Simulation summary

We ran hybrid DFT (HSE06) on rhombohedral Br9Cs3Zr2 [No. 160] and found that its calculated band gap is 1.4 eV. We ran DFT (r2SCAN) on orthorhombic ordered MnSe0.25S0.75 [No. 44] and found that its calculated band gap is 1.1 eV. We ran r²SCAN+rVV10 on RbRuO3 [R-3] and found that its largest atomic moment is 1.35 μB, its magnetisation is 0.00 T and its lead of parallel spins over the best other order is -226 meV per magnetic atom. We ran an optimally tuned hybrid (PBE-based) on NaLaS2 [R3m] and found that its tuned share of exact exchange at short range is 34.2 % and its spread of the Wannier function that it's tuned on is 2.41 Å². When L21 CuRh2Sn is calculated with DFT (r2SCAN), the volume is 15 Å³/atom. Measurements on it find a volume of 14.51 Å³/atom (diffraction). When antifluorite potassium telluride is calculated with r²SCAN0, the formation energy is -1.3 eV/atom. When NiTiN2 [I41/amd] is calculated with DFT (r2SCAN), the formation energy is -0.9 eV/atom. When monoclinic FO3V2 [No. 7] is calculated with r²SCAN+U, the calculated least direct gap is 0.12 eV. We ran DFT (r2SCAN) on monoclinic Co2O5V [No. 9] and found that its largest atomic moment is 2.38 μB, its magnetisation is 0.00 T and its lead of parallel spins over the best other order is -40 meV per magnetic atom. When tetragonal CsF6MnPd [No. 76] is calculated with r²SCAN+rVV10, the largest atomic moment is 3.20 μB, the magnetisation is 0.16 T and the lead of parallel spins over the best other order is -25 meV per magnetic atom. We ran r²SCANh on rhombohedral Al2BaO7Sb2 [No. 155] and found that its magnetic moment is 0.0 μB/atom. When rhombohedral C4CuN3 [No. 167] is calculated with r²SCAN+rVV10, the formation energy is 0.6 eV/atom. We ran r²SCAN+U+rVV10 on Fe3(H2PO4)(PO4)(OH)5·H2O [Cm] and found that its density is 2.99 g/cm³. We ran DFT (r2SCAN) on hexagonal CsGdO2 [No. 194] and found that its formation energy is -2.8 eV/atom. We ran r²SCAN+U+rVV10 on Zn2CoMnO4 [Pc] and found that its formation energy is -1.6 eV/atom. We ran DFT (r2SCAN) on monoclinic potassium tantalate (KTaO3) [No. 12] and found that its magnetic moment is 0.0 μB/atom. We ran DFT (r2SCAN) on tetragonal As3LaRh4 [No. 123] and found that its bulk modulus is 129 GPa. We ran hybrid DFT (HSE06) on K2TeO3 [P31m] and found that its calculated least direct gap is 5.38 eV, its density is 3.57 g/cm³ and its energy above competing phases is 84 meV/atom. When LiTiS2 [Fd-3m] is calculated with DFT-PBE, the density is 3.11 g/cm³, the energy above competing phases is 36 meV/atom, the cohesive energy is 4.66 eV/atom and the states at Fermi level is 0.59 per eV per atom. We ran DFT (r2SCAN) on hexagonal C3Ta2Ti [No. 194] and found that its bulk modulus is 300 GPa. When tetragonal divanadium hydride (V2H) [No. 137] is calculated with DFT (r2SCAN), the magnetic moment is 0.0 μB/atom. When rhombohedral CoMnS2 [No. 160] is calculated with r²SCAN+rVV10, the magnetic moment is 0.0 μB/atom. When double perovskite Ba2CdO6W is calculated with PBE0, the calculated least direct gap is 5.56 eV, the density is 7.60 g/cm³ and the energy above competing phases is -28 meV/atom. We ran DFT (r2SCAN) on rhombohedral PbPd2Sn3 [No. 160] and found that its calculated band gap is 0.0 eV.